Crystal; Space group; Case; Functional; Volume per atom [Å³/atom]; experimental value
zinc-blende SnGe; -; -; GFN1-xTB (tight binding); 28; -
SnSSe; I212121; -; PET-OMAD-S (machine-learned potential); 29; -
TaVGa; Imma; -; DFT-HSE06; 15; -
Sr2Cu3AgTe4; C222; -; DFT-r2SCAN; 25; -
RhPdZnAl; P4mm; uniaxial strain ∥ [110]: +3%; DFT-r2SCAN; 14; -
BaAlZn2Ga2; P-3m1; -; PET-OMat-S (machine-learned potential); 22; -
In2B2O4SeS; Cm; -; optB88-vdW; 18; -
antimony; P4/mmm; -; DFT-r2SCAN; 29; Sb (R-3m): volume 30.14 Å³/atom (diffraction)
diamond (carbon); -; uniaxial strain ∥ [111]: +2.4%; MACE-MPA-0 (machine-learned potential); 6; unstrained C (Fd-3m): volume 5.67 Å³/atom (303 K, diffraction)
La3O4Br; P4/mmm; -; r²SCAN+D3(BJ)-ATM; 20; -
Ti4CoPd; P4/mmm; -; DFT-HSE06; 15; -
OsPSb; Pmn21; -; DFT-PBEsol; 18; -
ZnIn2Se4; P-42m; +2% biaxial strain in the (001) plane; optB88-vdW+U; 28; unstrained ZnIn2Se4 (I-4): volume 26.60 Å³/atom (diffraction)
GeSiC2; R3m; -; DFT-PBEsol; 12; -
Mn4Rh4Bi3Sb; P-43m; -; DFT-r2SCAN; 20; -
Rb2ZrClI4Br; I4mm; -; DFT-HSE06; 42; -
RuCu4Al5; P4/m; -; DFT-HSE06; 13; -
CsRbLi2Te2; P4mm; -; DFT-PBEsol; 33; -
CsRbBr2F2; I4mm; -; PET-MAD-S 1.6 (machine-learned potential); 29; -
calcium hafnate; Imma; -; vdW-DF-cx; 13; -
Ge5SSe3Te; R3m; -; PET-OMat-S (machine-learned potential); 24; -
Ba2Mg2SeS3; Pmm2; uniaxial strain ∥ [001]: -1%; DFT-r2SCAN; 26; -
BiSI; C2/m; -; rev-vdW-DF2; 32; BiSI (Pnma): volume 29.62 Å³/atom (diffraction)
Zn4GeSe5; I4; -; DFT-r2SCAN; 21; -